{"compound": "ZnMgO₂", "space_group": "R3m", "system": "ε_biax = +0.5% in the (0001) plane", "method": "MACE-MPA-0 (machine-learned potential)", "remark": "without LO-TO splitting", "top zone-centre optical mode [1/cm]": 511}
{"compound": "GeSi₃", "space_group": "R3m", "system": "at a pressure of 1 GPa", "expt.": "Si0.75Ge0.25 (diamond-type random alloy, Fd-3m): highest zone-centre phonon 502 cm⁻¹ (film, 300 K, Raman scattering)", "method": "GFN1-xTB (tight binding)", "remark": "without LO-TO splitting", "top zone-centre optical mode [1/cm]": 453}